Computed values

At the PBEsol level, Cd5Se4Te (space group I-4m2, no. 119) shows a hole mass (harmonic mean over directions) of 0.123 m_e.
According to PET-OMAD-S (machine-learned potential), CdHgTe2 (space group P3m1) (+1.2% uniaxial strain along [1-100]) has a volume of 35 Å³ per atom.
According to HSE06, an ultrathin sheet of MoTe2 (molybdenum ditelluride) has a computed smallest direct gap of 1.740 eV.
At the r2SCAN level, alpha-Zr (space group P63/mmc) (+3% biaxial strain in the (10-10) plane) shows a computed band gap of 0.0 eV. When unstrained Zr (P63/mmc) is measured, the band gap is 0 eV (a metal, no gap).
According to PBE+U, BaGd2FeSe5 (space group I4/mcm) has a largest spin moment on one atom of 6.900 μB.
At the LDA (VWN) level, O4SiSn (space group Cmmm, no. 65) (ε_biax = -3% in the (001) plane) shows a computed smallest direct gap of 2.578 eV.
At the PBEsol level, AlGaO3 (space group R32, no. 155) shows a computed band gap of 4.0 eV. Experiment gives AlGaO3 (alloy, R-3c) a band gap of 6.45 eV (film, XPS energy-loss onset).
At the PBEsol+U level, CdZnTe2 (space group P-4m2) shows a volume of 31 Å³ per atom.